Simulation summary

HSE06 gives YbB6 (Pm-3m) a Debye temperature of 632 K. When it is measured, the Debye temperature is 265 K.
r2SCAN0 predicts that C1b NiMnSb has a Debye temperature of 321 K. Experiment gives it a Debye temperature of 312 K (bulk, from wave vector dependent scattering, inelastic neutron scattering).
r2SCANh gives Al5Co2 (P6_3/mmc) a Debye temperature of 655 K. Experimentally, it has a Debye temperature of 601 K (single crystal, calorimetric, relaxation calorimetry).
r2SCAN0 gives PbTaSe2 (P-6m2) a Debye temperature of 195 K. Measurements on it find a Debye temperature of 144 K (single crystal, calorimetric, low-temperature heat capacity).
PBE0 gives L12 Rh3Ti a Debye temperature of 536 K. Experimentally, Rh3Ti (Pm-3m) has a Debye temperature of 526 K (calorimetric).
HSEsol gives rock salt RbCl a Debye temperature of 176 K. Experimentally, it has a Debye temperature of 168.8 K (NaCl structure, 0 K, from elastic constants, low-temperature limit).
HSEsol predicts that Pb2Pd (I4/mcm) has a Debye temperature of 160 K. Measurements on it find a Debye temperature of 147 K (single crystal, calorimetric, normal-state low-temperature specific heat).
PBE0 predicts that Ir2EuSi2 (I4/mmm) has a Debye temperature of 385 K. As measured, it has a Debye temperature of 270 K (single crystal, calorimetric, low-temperature specific heat).
r2SCANh predicts that A15 IrV3 has a Debye temperature of 522 K. As measured, IrV3 (Pm-3n) has a Debye temperature of 445 K (calorimetric, specific heat).
HSE06+D3 predicts that zinc blende InP (F-43m) has a Debye temperature of 309 K. When it is measured, the Debye temperature is 425 K (quoted as acoustic-phonon Debye temperature, approximate).
PBE0 predicts that filled skutterudite Ru4EuSb12 has a Debye temperature of 313 K. In experiments on it, the Debye temperature is 262 K (filled skutterudite, single crystal, calorimetric, with separate Einstein mode).
HSE06 gives KAl3S2O14H6 (R-3m) a Debye temperature of 634 K.
r2SCAN0 gives CsCl-type CsI a Debye temperature of 116 K. Measurements on it find a Debye temperature of 126 K (CsCl structure, 298 K, from elastic constants, from room-temperature elastic constants).
r2SCANh gives HgCr2Se4 (Fd-3m) a Debye temperature of 249 K. Experimentally, it has a Debye temperature of 540 K (spinel, high temperature range).
HSE06+D3 gives CuBiOSe (P4/nmm) a Debye temperature of 294 K. Measurements on it find a Debye temperature of 243 K (from elastic constants).
HSE06+D3 gives zinc blende GaSb a Debye temperature of 279 K. In the lab, GaSb (F-43m) shows a Debye temperature of 265 K (bulk value).
r2SCANh predicts that LaTi2Al20 (Fd-3m) has a Debye temperature of 605 K.
HSE06 gives CoSb3 (Im-3) a Debye temperature of 348 K. As measured, it has a Debye temperature of 307 K (skutterudite, 298 K, from elastic constants, 99.5% dense).
B3LYP gives Hg2Pt (P4/mmm) a Debye temperature of 163 K. Experiment gives Hg2Pt (P4/mmm) a Debye temperature of 167 K (tetragonal, from two-phase Hg63Pt37 sample, Mössbauer recoil-free fraction).
PBE0 predicts that Ta2NiO6 (P4_2/mnm) has a Debye temperature of 505 K.
HSE06 gives AlB2-type TaB2 a Debye temperature of 664 K. In experiments on it, the Debye temperature is 545 K.
HSE06 predicts that In3La (Pm-3m) has a Debye temperature of 223 K. Experiment gives In3La (Pm-3m) a Debye temperature of 170 K (AuCu3 type, calorimetric, specific heat).
B3LYP gives hexagonal ReB2 (P6_3/mmc) a Debye temperature of 736 K. When ReB2 (P63/mmc) is measured, the Debye temperature is 731 K (hexagonal ReB2 type, 295 K, from elastic constants, resonant ultrasound spectroscopy).
r2SCANh predicts that L21 SnNbNi2 has a Debye temperature of 335 K. In experiments on SnNbNi2 (Fm-3m), the Debye temperature is 206 K (Heusler).
PBE0 predicts that rock salt NaBr (Fm-3m) has a Debye temperature of 216 K. Experimentally, it has a Debye temperature of 225 K (from elastic constants at 4.2 K).
B3LYP predicts that YAG (Al5Y3O12) has a Debye temperature of 741 K. Measurements on it find a Debye temperature of 754 K (cubic, single crystal).
r2SCANh predicts that alpha-AlTi3C2 has a Debye temperature of 823 K. As measured, it has a Debye temperature of 765 K (312 MAX phase, calorimetric).
HSE06 predicts that ZrSiS (P4/nmm) has a Debye temperature of 580 K.
HSE06+D3 predicts that Eu (Im-3m) has a Debye temperature of 128 K. In experiments on Eu (phase not stated), the Debye temperature is 118 K (from elastic constants, at 0 K).
HSEsol predicts that FeTe2O5Br (P2_1/c) has a Debye temperature of 251 K.
r2SCANh gives TaKO3 (Pm-3m) a Debye temperature of 630 K. Experiment gives it a Debye temperature of 311 K (single crystal).
HSE06+D3 gives B1 PbTe a Debye temperature of 195 K. In the lab, it shows a Debye temperature of 176.7 K (rock salt, 0 K, from elastic constants, ultrasonic wave velocity).